Calculated properties

1. tetragonal C1 Ge2 Si1 (P-4m2, no. 115), biaxial ε_∥ = -2%, (001) plane: DFT-PBEsol volume per atom 16.0 Å³ per atom
2. orthorhombic Co1 Fe1 (Cmmm, no. 65), biaxial ε_∥ = -1%, (001) plane: revPBE volume per atom 11.6 Å³ per atom [experimental value: unstrained Co1 Fe1 (Pm-3m): volume 11.66 Å³/atom (diffraction)]
3. rhombohedral Br4 Cs6 O1 (R-3c, no. 167): DFT-PBE volume per atom 45.6 Å³ per atom
4. monoclinic Mg1 O7 Zn6 (Cm, no. 8), biaxial ε_∥ = +1.5%, (001) plane: SevenNet-0 (machine-learned potential) volume per atom 12.5 Å³ per atom
5. monoclinic Ca1 Cd2 Cl8 Mg1 (P2/m, no. 10): optB88-vdW volume per atom 25.0 Å³ per atom
6. orthorhombic Si4 Ti3 W1 (Pmm2, no. 25): PET-MAD-S 1.6 (machine-learned potential) volume per atom 14.6 Å³ per atom
7. hexagonal N2 Ta1 V1 (P-6, no. 174): PET-OMat-S (machine-learned potential) volume per atom 10.5 Å³ per atom
8. tetragonal Hf1 N8 Si5 (I-4, no. 82): PET-MAD-S 1.6 (machine-learned potential) volume per atom 10.5 Å³ per atom
9. AuAg2In (P3m1), +1.2% biaxial strain in the (11-20) plane: DFT-PBE volume per atom 19.5 Å³ per atom
10. triclinic Ga9 In2 N12 Y1 (P1, no. 1), biaxial ε_∥ = +1.5%, (010) plane: MACE-MPA-0 (machine-learned potential) volume per atom 13.0 Å³ per atom
11. orthorhombic Pt1 Si2 Ti1 (Pmn21, no. 31), biaxial ε_∥ = -0.75%, (001) plane: DFT-PBE volume per atom 14.5 Å³ per atom
12. hcp Ti: GFN1-xTB (tight binding) volume per atom 18.2 Å³ per atom [experimental value: volume 17.66 Å³/atom (diffraction)]
13. cubic Mn1 Rh1 (Pm-3m, no. 221), biaxial ε_∥ = -1%, (001) plane: DFT-PBE volume per atom 13.9 Å³ per atom [experimental value: unstrained Mn1 Rh1 (Pm-3m): volume 14.20 Å³/atom (diffraction)]
14. cubic Fe1 La2 S6 Ti1 (Fm-3m, no. 225), at a pressure of 3 GPa: PET-OMAD-S (machine-learned potential) volume per atom 18.4 Å³ per atom
15. defect chalcopyrite HgGa2Se4, biaxial ε_∥ = -1%, (110) plane: DFT-r2SCAN volume per atom 25.8 Å³ per atom
16. rhombohedral ordered Si0.5Ge0.4Sn0.1 (R3m, no. 160), at a pressure of 4 GPa: DFT (LDA) volume per atom 21.1 Å³ per atom